Compound	Space group	Case	experimental value	Method	Remark	Result
molybdite (molybdenum trioxide)	-	two-dimensional crystal, 1L	-	GLLB-SC	-	electron effective mass 0.67 m_e
CdMg3Te4	Pm	-	-	LDA	-	electron effective mass 0.13 m_e
tetragonal Al4CoRhRu2	P4/mmm	-	-	GGA-PBE	-	lattice constant a 5.915 Å; lattice parameter c 2.990 Å
trigonal AsB6P2Sb3	P31m	-	-	HSE06	-	theoretical Eg 0.90 eV
(111)-oriented L12 Pt3Zn surface	Pm-3m	4.5 Å thick	-	r²SCAN	-	electronic DOS in a window of about ±0.2 eV centered on the Fermi energy 0.864 states/eV per atom
tetragonal iridium oxide (IrO2)	P4_2/mnm	tungsten atom occupying an iridium lattice site, 1 out of 8	-	TPSS	doubtful: it includes the strain energy of another functional's geometry	substitutional energy -3.45 eV
monoclinic ordered Ta0.5Nb0.5C	C2/m	-	-	GGA-PBEsol	-	formation enthalpy -0.66 eV per atom
RbO3I	R3m	-	a = 6.413 Å, density = 4.56 g/cm³	r²SCAN	-	lattice constant a 6.404 Å; lattice parameter c 7.912 Å; density 4.616 g/cc; mean nearest-neighbour (NN) spacing 2.072 Å; average distance from I to its 3 nearest neighbors 1.817 Å
HfTiO4	P21212	(010) surface, 5.1 Å film	-	PBE+U	doubtful: it includes the strain energy of another functional's geometry	surface energy 1.20 J m-2
orthorhombic tin monoxide (SnO)	Pmn2_1	two-dimensional crystal, 3-layer	-	LDA	-	energy of cleavage 0.30 J m-2
(010)-oriented monoclinic ordered In0.5Ga0.5As surface	Cm	8.3 Å thick	-	GGA-PBEsol	-	ionization potential 4.96 eV
monoclinic GeSe6Sn2	C2/m	two-dimensional crystal, 1L	-	r2SCAN+D3(BJ)	-	mean nearest-neighbour (NN) spacing 2.629 Å; thickness between the outermost atoms 3.206 Å; lattice constant a 3.746 Å; b-axis length 19.47 Å
(001)-oriented orthorhombic ordered Zr0.2Ti0.8N surface	Immm	22.9 Å thick	-	GGA-PBE	-	electronic DOS in a window of about ±0.2 eV centered on the Fermi energy 0.457 states/eV per atom
ClHf2PS2	-	two-dimensional crystal	-	r2SCAN+rVV10	doubtful	ionization potential 5.56 eV
tetragonal Pd2Sn2TiZr	P-4m2	-	-	GGA-PBE	doubtful: it includes the strain energy of another functional's geometry	formation energy referenced to the F-43m phases of TiPdSn and ZrPdSn 11.51 meV per atom
MoSSe	Pm	sheet, 1 layer	-	LDA	doubtful	ionization potential 6.12 eV
η2-AlCu	-	tin atom occupying an aluminum lattice site (next to 6 Al and 6 Cu), 6.67% Sn-doped	-	GGA-PBE	-	electronic DOS in a window of about ±0.4 eV centered on the Fermi energy 0.210 states/eV per atom
(11-20)-oriented trigonal C2K2Pd surface	P-3m1	10.4 Å thick	bulk C2K2Pd (P-3m1): smallest direct gap = 2.55 eV (powder, diffuse reflectance)	HSE06@PBE	-	theoretical minimum direct band gap 2.145 eV
rhombohedral CIn2Te	R3m	-	-	GGA-PBE	-	formation enthalpy 0.46 eV per atom
CrF3	R-3c	(10-10) surface, 7.1 Å film	-	r²SCAN	-	net magnetic moment μ 0.75 μ_B/atom
rhombohedral C2TlV	R3m	neutral thallium self-interstitial, supercell size: 28 atoms, reference: pure elements	-	WC	doubtful: it includes the strain energy of another functional's geometry	defect formation energy 0.94 eV
rhombohedral gallium(II) sulfide (GaS)	R3m	two-dimensional crystal, 4-layer	-	PBE+D3	-	energy of cleavage 0.35 J m-2
rhombohedral ordered Mg0.75Cd0.25S	R3m	indium atom occupying a cadmium lattice site, -1.5% (111) epitaxial strain, dopant fraction 1/4	-	r²SCAN	doubtful: it includes the strain energy of another functional's geometry	substitutional energy 1.42 eV
silicon nitride (Si3N4)	-	(0001) slab, approximately 7 Å thick, with As on the outermost N sites	-	GGA-PBE	-	ionization potential 5.33 eV